SCAN run on orthorhombic CrSmO3 finished: lattice parameter along the a axis = 5.504 Å, b lattice parameter = 7.633 Å, unit-cell parameter c = 5.341 Å [observed: a = 5.482, b = 7.632, c = 5.363 Å (orthorhombic perovskite, Pnma setting, powder XRD, on the paper's own axes)]
BEEF-vdW run on HT-CoLiO2 finished: lattice parameter along the a axis = 2.860 Å, unit-cell parameter c = 14.069 Å [observed: a = 2.815, c = 14.049 Å (layered rhombohedral R-3m, powder, 300 K, hexagonal setting, X-ray diffraction)]
HSE06+D3 run on C14 Fe2Sc (P63/mmc, No. 194) finished: lattice parameter along the a axis = 5.044 Å, unit-cell parameter c = 8.104 Å [observed: a = 4.954, c = 8.104 Å (powder, energy-dispersive XRD at zero pressure)]
DFT-PBEsol run on orthorhombic CaBr2 finished: lattice parameter along the a axis = 6.512 Å, b lattice parameter = 6.844 Å, unit-cell parameter c = 4.297 Å [observed: a = 6.584, b = 6.871, c = 4.342 Å (diffraction, on the paper's own axes)]
r²SCAN0 run on C15 Bi2Rb finished: lattice parameter along the a axis = 9.603 Å [observed: a = 9.601 Å (C15 Cu2Mg type)]
PBE0 run on K4GeP4S12 (C2/c, No. 15) finished: lattice parameter along the a axis = 12.682 Å, b lattice parameter = 8.114 Å, unit-cell parameter c = 23.577 Å, lattice angle β = 101.59 °
vdW-DF3-opt2 run on ZrSiS (P4/nmm, No. 129) finished: lattice parameter along the a axis = 3.546 Å, unit-cell parameter c = 8.062 Å [observed: a = 3.55, c = 8.07 Å (PbFCl type, X-ray diffraction)]
r²SCAN+rVV10 run on AsSeI (P21/c, No. 14) finished: lattice parameter along the a axis = 8.903 Å, b lattice parameter = 4.097 Å, unit-cell parameter c = 13.001 Å, lattice angle β = 130.51 °
DFT-r2SCAN run on K2CeP2O8 (I41/amd, No. 141) finished: lattice parameter along the a axis = 6.861 Å, unit-cell parameter c = 17.716 Å [observed: a = 7.032, c = 16.68 Å (diffraction)]
SCAN run on beta-AgI (P63mc, No. 186) finished: lattice parameter along the a axis = 4.618 Å, unit-cell parameter c = 7.574 Å [observed: a = 4.58, c = 7.494 Å (wurtzite, 298 K)]
BEEF-vdW run on PtHg (P4/mmm) finished: lattice parameter along the a axis = 3.065 Å, unit-cell parameter c = 3.979 Å [observed: a = 2.971, c = 3.825 Å (diffraction)]
DFT-r2SCAN run on CuBaTeF (P4/nmm, No. 129) finished: lattice parameter along the a axis = 4.422 Å, unit-cell parameter c = 9.415 Å [observed: a = 4.43, c = 9.371 Å (cell quoted from ICSD entry 245624)]
revPBE run on orthorhombic HfSrO3 (Pnma, No. 62) finished: lattice parameter along the a axis = 5.883 Å, b lattice parameter = 8.277 Å, unit-cell parameter c = 5.844 Å [observed: a = 4.069 Å (perovskite, pseudocubic one-formula cell, on the paper's own axes)]
DFT-r2SCAN run on alpha-Zr (P63/mmc, No. 194) finished: lattice parameter along the a axis = 3.246 Å, unit-cell parameter c = 5.153 Å [observed: a = 3.232, c = 5.147 Å (alpha, close-packed hexagonal)]
r²SCAN+rVV10 run on inverse spinel Ga2CoO4 (Imma, No. 74) finished: lattice parameter along the a axis = 5.755 Å, b lattice parameter = 5.911 Å, unit-cell parameter c = 8.344 Å
LAK run on alpha-Sc finished: lattice parameter along the a axis = 3.315 Å, unit-cell parameter c = 5.398 Å [observed: a = 3.309, c = 5.268 Å (α, 298 K)]
vdW-DF-cx run on H4B2O4 (P21/c, No. 14) finished: lattice parameter along the a axis = 7.317 Å, b lattice parameter = 7.632 Å, unit-cell parameter c = 7.098 Å, lattice angle β = 116.12 °
HSE06+D3 run on CuCs2Cl4 (Pnma, No. 62) finished: lattice parameter along the a axis = 9.667 Å, b lattice parameter = 7.499 Å, unit-cell parameter c = 12.204 Å [observed: a = 9.65, b = 7.48, c = 12.35 Å (orthorhombic, 0.3 K, Pnma setting, quoted from earlier diffraction work, on the paper's own axes)]
LAK run on CoSb3 skutterudite finished: lattice parameter along the a axis = 9.250 Å [observed: a = 9.039 Å (skutterudite, 298 K)]
DFT-PBEsol run on zinc-blende CdTe (F-43m) finished: lattice parameter along the a axis = 6.491 Å [observed: a = 6.46 Å (diamond-like)]
HSE06+D3 run on VCl3 (R-3, No. 148) finished: lattice parameter along the a axis = 6.017 Å, unit-cell parameter c = 17.256 Å [observed: a = 6.045, c = 17.45 Å (hexagonal, 298 K)]
rev-vdW-DF2 run on rutile-type FeF2 finished: lattice parameter along the a axis = 4.671 Å, unit-cell parameter c = 3.344 Å [observed: a = 4.7, c = 3.3 Å (rutile)]
optB88-vdW run on NaCaB5O6(OH)6·5H2O (P-1) finished: lattice parameter along the a axis = 6.608 Å, b lattice parameter = 8.712 Å, unit-cell parameter c = 12.784 Å, α = 105.34 °, lattice angle β = 90.54 °, angle between the a and b axes = 108.25 °
HSEsol run on NdScO3 (Pnma) finished: lattice parameter along the a axis = 5.748 Å, b lattice parameter = 7.940 Å, unit-cell parameter c = 5.528 Å [observed: a = 5.777, b = 8.005, c = 5.577 Å (diffraction, on the paper's own axes)]